{"formula": "Cu2MnVS4", "sg": "P-42m", "xc": "DFT-r2SCAN", "mean atomic volume [Å^3/atom]": 21}
{"formula": "RbIF₆", "sg": "P6₃mc", "xc": "DFT-PBE", "mean atomic volume [Å^3/atom]": 37}
{"formula": "TiNbSn", "sg": "P6₃/mmc", "xc": "DFT-r2SCAN", "mean atomic volume [Å^3/atom]": 19}
{"formula": "defect chalcopyrite CdAl2S4", "sg": "I-4", "xc": "r2SCANh", "mean atomic volume [Å^3/atom]": 23, "lab value": "volume 22.82 Å³/atom (diffraction)"}
{"formula": "BiB2O3F3", "sg": "P1", "xc": "DFT-HSE06", "mean atomic volume [Å^3/atom]": 13}
{"formula": "cubic antiperovskite La₃AlN", "xc": "DFT-PBE", "mean atomic volume [Å^3/atom]": 26}
{"formula": "HgIn₆Bi₂", "sg": "R-3m", "xc": "DFT-r2SCAN", "mean atomic volume [Å^3/atom]": 28}
{"formula": "CuFeO₂", "sg": "Pna2₁", "xc": "r2SCAN+rVV10", "mean atomic volume [Å^3/atom]": 11, "lab value": "CuFeO2 (R-3m): volume 11.41 Å³/atom (diffraction)"}